| compound | symmetry | system | expt. | functional | remark | result |
|---|---|---|---|---|---|---|
| Sn₂PbSi | P4̄m2 | - | - | DFT-PBEsol | without LO-TO splitting | ω_max(Γ) 301 cm^-1 |
| γ′-TiCo₃ | - | - | - | PET-OMat-S (machine-learned potential) | - | lowest optical phonon frequency at Γ (imaginary shown as negative) 190.6 cm^-1 |
| La₂MgPb | P6₃/mmc | - | - | DFT-PBEsol | - | volume per atom 30.2 Å³/atom |
| antimony(III) telluride | - | isolated sheet | - | HSE06@PBE | - | IP 5.19 eV |
| Fe4PtPdNi2 | Pmm2 | -4.5% biaxial strain in the (100) plane | - | DFT-PBEsol | - | net spin moment 1.58 μB/atom |
| LiAu₃ | I4/mmm | - | LiAu3 (Pm-3m): volume = 15.68 Å³/atom (diffraction) | DFT-PBE | - | volume per atom 17.1 Å³/atom |
| In2CrF4 | I4/mmm | - | - | DFT-PBEsol | - | volume per atom 16.6 Å³/atom |
| HfZrTi2O8 | Pm | -0.75% uniaxial strain along [010] | - | DFT-PBEsol | - | volume per atom 18.3 Å³/atom |
| Fe₅O₂F₈ | P2₁ | - | - | PBE+U | - | formation energy -2.37 eV/atom |
| Ge₂SiN₄ | I4̄2d | (001) biaxial strain, ε = -2.4% | - | PET-OMat-S (machine-learned potential) | - | volume per atom 10.7 Å³/atom |
| CsRbCl₈ | Pc | +1.5% biaxial strain parallel to (100), zero out-of-plane strain | - | DFT-PBE | - | mean NN distance 2.492 Å; maximum first-shell bond length around cesium 4.442 Å |
| Hf₃Zr₅N₈ | P6̄m2 | uniaxial strain ∥ [0001]: -0.75% | - | DFT-r2SCAN | - | lattice constant a 3.171 Å; c-axis length 21.68 Å; ρ 9.707 g/cm3; mean NN distance 2.271 Å; shortest bond length from Hf to its first coordination sphere 2.259 Å; maximum first-shell bond length around hafnium 2.262 Å |
| HgZnBiCl | P3m1 | - | - | PET-OMat-S (machine-learned potential) | without LO-TO splitting | ω_max(Γ) 167 cm^-1 |
| FePdNi₂ | R3m | - | - | EAM (force field) | without LO-TO splitting | ω_max(Γ) 283 cm^-1 |
| Hf2ZrS6 | C2/m | -0.5% biaxial strain in the (001) plane | - | PBE+D3(BJ) | - | volume per atom 21.4 Å³/atom |
| Hf₂GeSiO₈ | I4̄ | (100) biaxial strain, ε = -1% | - | DFT-PBE | doubtful | conduction-band effective mass 1.23 m₀ |
| ScAlN2 | P4/mmm | -2.4% biaxial strain in the (100) plane | - | DFT-PBEsol | - | c-axis length 4.211 Å; ρ 4.332 g/cm3; mean NN distance 2.106 Å; shortest bond length from Al to its first coordination sphere 2.106 Å; maximum first-shell bond length around aluminum 2.134 Å; out-of-plane strain normal to (100) 1.085 % |
| MoSeTe | P-6m2 | -3% biaxial strain in the (0001) plane, other dimensions held | - | rev-vdW-DF2 | - | mean NN distance 2.619 Å; shortest bond length from Mo to its first coordination sphere 2.541 Å; maximum first-shell bond length around molybdenum 2.697 Å |
| cubic perovskite magnesium metastannate | - | - | - | LAK | - | volume per atom 12.8 Å³/atom |
| indium monotelluride-II | - | (001) biaxial strain, ε = -3.6% | unstrained InTe (Fm-3m): volume = 29.22 Å³/atom (diffraction) | PET-OMat-S (machine-learned potential) | - | volume per atom 29.9 Å³/atom |
| PNbS₄ | I4̄ | (001) biaxial strain, ε = -2% | - | DFT-r2SCAN | - | strain energy 0.754 meV/atom; average in-plane normal stress (+ tensile, − compressive) -0.227 GPa |
| Ba₂ZrSnO₆ | P4/mmm | at 8 GPa | BaZr0.5Sn0.5O3 (alloy, Pm-3m) at ambient pressure: band gap = 4.2 eV (UV-vis diffuse reflectance at room temperature) | HSE06@PBE | - | calculated minimum vertical band gap 4.784 eV |
| GaAlN₂ | P3m1 | (0001) biaxial strain, ε = -1% | - | DFT-PBEsol | - | volume per atom 10.8 Å³/atom |
| monoclinic indium niobate | - | - | - | DFT-HSE06 | - | calculated band gap E_g 4.81 eV |